First-principles data

LaScNi2Sn2 [P-3m1] / LDA / electronic DOS in a window of about ±0.2 eV centered on the Fermi energy 0.522 states/eV per atom
Mo1 S4 Sn1 [R3m] / MS0 / calculated smallest direct gap 1.146 eV
ordered AgSn0.5Ge0.5Br3 [R3] / PET-MAD-S 1.6+D3(BJ) (machine-learned potential) / E_f -0.73 eV/atom
Au5Ag [P-62m], +1.5% shear strain between [0001] and [11-20] / r²SCAN+SOC / electronic DOS in a window of about ±0.2 eV centered on the Fermi energy 0.286 states/eV per atom
Bi4Te3S3 [Pmn21], +0.75% shear strain between [010] and [100] / rVV10 (remark: without LO-TO splitting) / highest optical phonon frequency at Γ 251 1/cm
Pb3 Se1 Sn2 Te4 [R-3m], +1.6% biaxial strain parallel to (11-20) / r2SCAN / mean atomic volume 33.4 Å3/atom
magnesium metagermanate [R32] / evGW@r²SCAN / calculated bandgap energy 6.46 eV [experimental value: MgGeO3 (Pbca): optical gap 5.68 eV (polycrystal, 295 K, diffuse reflectance)]
Hf4Al2CF [P-3m1] / PBEsol / lowest zone-center optical phonon frequency (negative if imaginary) 49.74 1/cm
As1 P1 Sn1 Zn1 [I212121] / PET-MAD-S 1.6 (machine-learned potential) (remark: without LO-TO splitting) / highest optical phonon frequency at Γ 320 1/cm
F2 Nb1 S2 [P-1], pressurized to 1 GPa / HSE06+D3(BJ) / mean atomic volume 15.6 Å3/atom
Sb3AlN3P [P3m1] / MACE-MPA-0 (machine-learned potential) (remark: doubtful: it relaxed to a cell whose proportions differ from the given one's by over 8%) / B_0 30 GPa
moissanite-6H (silicon carbide) / GFN1-xTB (tight binding) / mean atomic volume 11.3 Å3/atom [experimental value: volume 10.36 Å³/atom (6-layer polytype, diffraction)]
Bi1 Ge2 Sr1 [P4/mmm] / LAK / mean atomic volume 27.2 Å3/atom
ordered Sn0.25Ge0.75 [P3m1], -3% [11-20] uniaxial strain / r²SCAN-L / mean atomic volume 25.6 Å3/atom
C1 Sc1 Te1 Y1 [P-6m2], using the YScCSe cell parameters / PBEsol / electrical resistivity at 300 K 30.0 μΩ cm
In3 Na3 S5 Se1 [P31m], pressurized to 1.5 GPa / HSE06 / calculated bandgap energy 2.88 eV
Cu2 Ga3 [P-3m1], +1.5% [0001] uniaxial strain / HSE06 / lowest zone-center optical phonon frequency (negative if imaginary) 84.95 1/cm
ordered In0.25Ga0.25Al0.5N [I-4], -1.5% biaxial strain parallel to (001) / r2SCAN / mean atomic volume 11.6 Å3/atom
SrIn2P2 [R-3m] / PET-OMAD-S (machine-learned potential) / mean atomic volume 25.7 Å3/atom [experimental value: SrIn2P2 (P63/mmc): volume 25.86 Å³/atom (90 K, diffraction)]
Mo3 Nb4 V2 [P-3m1] / r2SCAN / density ρ 8.723 g cm⁻³ / mean NN distance 2.676 Å / unit-cell edge length a 4.526 Å / c 8.168 Å / avg. NN distance at the V site (8 neighbors) 2.748 Å
Bi2 Ca1 [Cmcm] / PBEsol (remark: without LO-TO splitting) / highest optical phonon frequency at Γ 173 1/cm
ordered AlP0.8Sb0.2 [I-4] / r2SCAN / calculated bandgap energy 1.72 eV
γ-Si3N4 [Fd-3m], +1.8% shear strain between [001] and [110] / r2SCAN / mean NN distance 1.801 Å / shortest N–neighbor distance in the first coordination shell 1.761 Å / longest center-to-vertex distance in the N coordination polyhedron 1.879 Å
Ca1 Cu1 La1 Rh1 [Amm2] / MACE-MPA-0 (machine-learned potential) / E_f -0.45 eV/atom
arsenic trifluoride [Pna21] / HSE06+D3(BJ) (remark: without LO-TO splitting) / highest optical phonon frequency at Γ 725 1/cm
Na2ScO6Cl [R-3] / RPA@r²SCAN / E_f -1.11 eV/atom
Ge1 Pt1 Y1 [P63mc] / BEEF-vdW / E_f -1.04 eV/atom
Pb1 Se2 Sn1 [P4/mmm], -1.6% biaxial strain parallel to (001) / PBEsol / lowest zone-center optical phonon frequency (negative if imaginary) -27.76 1/cm
VMoIrAu [Pmmm], on the lattice of VMoIrRh / HSEsol / calculated bandgap energy 0.00 eV
In3GaAs3Sb [Pm] / PET-MAD-S 1.6 (machine-learned potential) / mean atomic volume 28.6 Å3/atom
ordered Hg0.5Zn0.5SnSe2 [C2/m] / SOGGA / mean atomic volume 22.9 Å3/atom
Al3 As1 Ga3 P5 [P3m1] / PET-MAD-S 1.6 (machine-learned potential) / stiffness matrix element C44 38.78 GPa / Poisson's ratio (Hill) 0.248 / calculated Vickers hardness (empirical relation) 7.148 GPa / longitudinal sound velocity v_l (polycrystalline) 6.392 km s⁻¹ / isotropic aggregate V_S 3.701 km s⁻¹ / Debye temperature (elastic) 444.6 K